Computed values

* tantalum oxide TaO₂ in P2₁/c, No. 14: r2SCAN+rVV10 atomic volume 11.6 Å^3/atom; vs measured: TaO2 (I41/a): volume = 11.31 Å³/atom (diffraction)
* intermetallic Zr₆VGa₂ in P-62m, No. 189: PBEsol atomic volume 19.8 Å^3/atom
* RbMoTeO6 in P312: r2SCAN atomic volume 16.9 Å^3/atom
* O2 Pu2 S1 in P-3m1, No. 164: r2SCAN atomic volume 17.7 Å^3/atom; vs measured: volume = 18.13 Å³/atom (diffraction)